Simulation summary

HSE06 predicts that O3-NaCoO2 (+2% strain applied along the [1-100] axis) has a calculated minimum vertical band gap of 4.230 eV. LDA gives HfO2 [C2/m] (+1.6% biaxial strain in the (100) plane) a calculated minimum vertical band gap of 4.969 eV. As measured, unstrained HfO2 (monoclinic, P21/c) has a smallest direct gap of 5.61 eV (powder, 300 K, diffuse reflectance). HSE06 predicts that defect chalcopyrite CdAl2Te4 (+1.5% (001) biaxial strain) has a calculated minimum vertical band gap of 2.573 eV. SCAN gives monoclinic AlGa2P3 [Cc, #9] a calculated minimum vertical band gap of 2.272 eV. HSE06@PBE predicts that an isolated sheet of Sb2SSeTe has a calculated minimum vertical band gap of 1.565 eV. r2SCAN0 predicts that ScAlB2N4 [Pm] (-2% uniaxial strain along [001]) has a calculated minimum vertical band gap of 4.615 eV. PBE gives orthorhombic ordered Hf0.5Ti0.5NiSn [Pmn2_1, #31] (+3% (100) biaxial strain) a calculated minimum vertical band gap of 0.203 eV. LAK gives Ta2O5 [Cm] a calculated minimum vertical band gap of 3.885 eV. When Ta2O5 (Amm2) is measured, the band gap is 4.0 eV (powder, diffuse reflectance).